Crystal & Space group & System & observed & Theory & Remark & Result \\
\hline
HgSnCO & R3m & neutral Hg vacancy, 64-atom cell & - & r²SCAN & - & average displacement of first-nearest-neighbor atoms away from the defect site 0.221 Å; max. displacement of host atoms 0.252 Å \\
FeTeO4F & C2/c & - & - & r²SCAN & not the ground state & highest spin magnetic moment among all atomic sites 3.991 μ_B \\
monoclinic NaOH & P21/m & - & - & LDA & - & calculated lowest direct band-gap energy E_dir 2.854 eV \\
MgZnSe2 & P3m1 & - & - & PET-OMAD-S (machine-learned potential) & - & atomic volume 24.2 Å3/atom \\
ordered W0.5Mo0.5N & P3m1, #156 & neutral molybdenum vacancy, 36-atom host supercell & - & rev-vdW-DF2 & - & density of electronic states g(E) within roughly 0.4 eV on either side of the Fermi level 0.537 states/eV per atom \\
zincblende BP & - & - & bulk modulus = 173 GPa (zinc blende, elastic measurements) & revPBE+D3 & - & compression modulus 164 GPa \\
In5GaAl3Sb3As6 & P31m & - & - & PET-OMAD-S (machine-learned potential) & - & modulus of rigidity (Hill average) 26.02 GPa; aggregate Young's modulus Y (VRH) 67.09 GPa; maximum zone-centre vibrational frequency of the computational cell 313.6 1/cm; formation energy referenced to the P3m1 phases of Ga2AlSbAs2 and In2AlSbAs2 -3.865 meV atom⁻¹ \\
Sn3MgO4 & Amm2, #38 & ultrathin sheet, 1L & - & PBE+D3(BJ) & - & ΔHf -1.46 eV atom⁻¹ \\
ordered Ti0.5Zr0.5O2 & Cmmm, #65 & - & - & PBE & - & atomic volume 11.9 Å3/atom \\
SnC & P6_3mc, #186 & (10-10) slab, 6.2 Å thick hydrogen-passivated film & - & HSEsol & - & E_vac − E_VBM 5.18 eV \\
Bi2Te3 & R-3m, #166 & ultrathin sheet, 1L & Bi2Te3 (R-3m): electron affinity = 5.2 eV & LDA & - & conduction band minimum below the vacuum level 4.56 eV \\
NbTa5 & P2/m, #10 & (1 0 0) slab, 5.7 Å thick film & - & PBEsol & - & calculated band gap 0.00 eV \\